Simulation summary

According to DFT-r2SCAN, Eu2InBi5 (I4/mmm) (remark: not the ground state; without LO-TO splitting) has a highest-frequency Γ mode without LO–TO splitting of 100 cm^-1. At the DFT-PBEsol level, Ti2PdAg (Fm-3m) shows a lowest zone-center optical phonon frequency (negative if imaginary) of 65.74 cm^-1. According to DFT-PBEsol, TiCo4Al3 (P4/mmm) has an electronic density of states near the Fermi level (within about 0.2 eV) of 0.601 states/eV per atom. At the DFT-PBEsol level, PdGe3 (Pmmn) shows a V/N of 17 Å3/atom. At the vdW-DF2 level, MoAu4Ni3 (I4/mmm) (at 6 GPa) shows a magnetic moment of 0.0 μ_B/atom. According to HSE06+BSE, Cs2TeO2F4 (I4/mmm) (at 3 GPa) has an E_b (lowest direct exciton) of 2.757 eV and a first bright exciton energy E_X of 3.177 eV. At the DFT (LDA) level, RbKC2O2 (Cmcm) (remark: doubtful) shows a reciprocal of the direction-averaged inverse hole effective mass of 2.547 m₀. At the DFT-PBEsol level, GaAlPAs (Pmm2) shows a strong-absorption edge at α = 10 × 10⁴ cm⁻¹ of 2.403 eV, a reflectivity R(λ = 589 nm) of 35.69 %, a real refractive index (589 nm) of 3.959, a k (589 nm) of 0.178, a real refractive index (193 nm) of 1.163 and a k (193 nm) of 2.693. At the DFT-PBEsol level, Pd4CuAgSn2 (P4/nmm) (at 4 GPa) shows an electronic density of states near the Fermi level (within about 0.4 eV) of 0.389 states/eV per atom. At the vdW-DF3-opt2 level, TiPdGe (P-62m) (+1.6% uniaxial strain along [0001]) shows an electronic density of states near the Fermi level (within about 0.2 eV) of 0.559 states/eV per atom, an E_strain of 1.193 meV per atom and an axial stress under uniaxial loading (tensile positive) of 1.546 GPa. In experiments on unstrained TiO2 (anatase, I41/amd), the highest zone-centre phonon is 639 cm⁻¹ (powder, Raman). At the DFT-PBEsol level, anatase titanium dioxide (-3% biaxial strain in the (001) plane) (remark: without LO-TO splitting) shows a highest-frequency Γ mode without LO–TO splitting of 692 cm^-1. According to DFT-r2SCAN, Al7N3Sb2As2 (P1) has a calculated electronic band gap of 0.9 eV. At the DFT-HSE06 level, LuSbO4 (I41/amd) (remark: doubtful: two programs disagree under PBEsol) shows a calculated min. direct gap of 4.192 eV. At the EV93 level, K2AgAuTe2 (C2/m) shows a reciprocal of the direction-averaged inverse hole effective mass of 0.778 m₀. According to DFT-r2SCAN, IrCo3Ni4Ge4 (P3m1) has a ΔH_f of -0.1 eV per atom. When SiC (cubic, F-43m) is measured, the smallest direct gap is 6.0 eV (300 K). At the GFN1-xTB (tight binding) level, 6H-SiC (P63mc) shows a calculated min. direct gap of 2.961 eV. According to PET-OMAD-S (machine-learned potential), K2Pd (P6/mmm) has a V/N of 28 Å3/atom. At the DFT-r2SCAN level, RuCu3Al5 (I-4m2) shows a V/N of 15 Å3/atom. At the DFT-PBEsol level, Y5As (R-3m) shows a stiffness matrix element C33 of 78.56 GPa, a stiffness matrix element C44 of 22.21 GPa, a ν_VRH of 0.276, a polycrystalline longitudinal sound velocity of 3.965 km s⁻¹, a transverse acoustic velocity v_T in polycrystalline form of 2.206 km s⁻¹ and a θ_D from the mean sound velocity of 235.3 K. According to DFT-PBEsol, Cs2PbTe2 (Ibam) (-1.2% biaxial strain in the (001) plane) has a V/N of 48 Å3/atom. At the DFT-r2SCAN level, Sc4In3N7 (I4/mmm) (at 3 GPa) shows a V/N of 12 Å3/atom. At the MEAM (force field) level, Ca3Mg (Cmcm) shows a V/N of 37 Å3/atom. At the PET-OMat-S (machine-learned potential) level, Zr2IrCo (P4/mmm) shows a G_H of 39.87 GPa, an aggregate Young's modulus Y (VRH) of 110.9 GPa, a stiffness matrix element C11 of 224.4 GPa, a stiffness matrix element C12 of 119.2 GPa, a stiffness matrix element C13 of 156.2 GPa and a stiffness matrix element C33 of 209.1 GPa. At the r²SCAN+D4 level, C22H12S2 (P2_1) (at 4 GPa) shows an electron band mass of 1.51 m₀. At the DFT-PBEsol level, Mg2Cd2ZnSe5 (Imm2) shows an electron band mass of 0.12 m₀. At the WC level, Sr2AuHg3 (Imm2) shows a ΔH_f of -0.6 eV per atom. According to DFT-r2SCAN, ordered Hf0.125Ti0.875O2 (P1) (-1% uniaxial strain along [001]) has a lattice constant a of 5.213 Å, a lattice parameter b of 5.513 Å, a c of 9.188 Å, a density of 4.840 g cm⁻³, an average nearest-neighbor distance ⟨d_NN⟩ of 1.897 Å and a minimum distance from Ti to its nearest neighbors of 1.852 Å. At the DFT-r2SCAN level, Sc2FeZn4Ge2 (I4/mmm) (spins ferromagnetic) shows a lattice constant a of 3.905 Å, a c of 19.95 Å, a density of 6.031 g cm⁻³ and an average nearest-neighbor distance ⟨d_NN⟩ of 2.599 Å. According to DFT-r2SCAN, rhombohedral sulfur (at 1.5 GPa) (remark: doubtful) has an electron band mass of 0.93 m₀. According to DFT-PBEsol, Mg3Be2Se2Te3 (Imm2) has a ΔH_f of -0.7 eV per atom. At the rev-vdW-DF2 level, Ni2Se3 (R-3m) (at 4.5 GPa) shows a calculated electronic band gap of 0.0 eV. According to DFT-HSE06, IrCo5Ni (Cmmm) has a magnetic moment of 1.6 μ_B/atom.